| Crystal | Symmetry | System | Functional | Result | experiment |
|---|---|---|---|---|---|
| W3MoO12 | Pmmm | -0.8% biaxial strain in the (010) plane | r²SCAN | energy relative to the unstrained structure 2.742 meV/atom; average of the two in-plane principal stresses (tension taken as positive) -3.777 GPa | - |
| MoRuCo intermetallic | P6₃/mmc | - | GGA-PBEsol | average volume per atom 12.8 Å3/atom | - |
| calcium zirconium lead oxide (CaZrPb₂O₆) | F4̄3m | - | SevenNet-l3i5 (machine-learned potential) | ΔH_f -1.93 eV atom⁻¹ | - |
| cobalt carbide (Co₂C) | Pbcn | - | HSEsol | average volume per atom 8.4 Å3/atom | Co2C (Pnnm): volume = 9.38 Å³/atom (diffraction) |